Ta2O5 (Pmmm): theory against experiment

### Volume
| source | value | notes |
|---|---|---|
| DFT (r2SCAN) | 13.04 Å³/atom | calculated |
| lab | 12.73 Å³/atom | diffraction |